formula	space group	case	method	remark	highest optical phonon frequency at Γ [cm^-1]	experiment
AlSb	-	+3% equibiaxial strain in (111), other strain components zero	DFT (PBEsol)	without LO-TO splitting	297	unstrained AlSb (F-43m): highest zone-centre phonon 319 cm⁻¹ (infrared reststrahlen reflectivity)
trigonal SSeZn₂	P3m1, No. 156	+2% strain along [112̄0], no Poisson relaxation	Stillinger-Weber (force field)	without LO-TO splitting	438	-
AlB2-type B₂Ta	-	-	DFT (PBE)	without LO-TO splitting	796	-
rhombohedral In₂SSe	R3m, No. 160	-	DFT-LDA	without LO-TO splitting	269	-
trigonal Al₂AsP	P3m1, No. 156	-	DFT (PBEsol)	without LO-TO splitting	435	-
cubic GeO₂	Pa3̄, No. 205	-	DFT (PBE)	without LO-TO splitting	659	GeO2 (rutile, P42/mnm): highest zone-centre phonon 870 cm⁻¹ (B2g Raman)
cubic CsI₆PtRb	F4̄3m, No. 216	-	DFT (PBE)	without LO-TO splitting	176	-
rhombohedral AlCuO₆Ti₂	R3, No. 146	uniaxially strained by -3% along [11̄00]	MACE-MPA-0+D3(BJ) (machine-learned potential)	without LO-TO splitting	709	-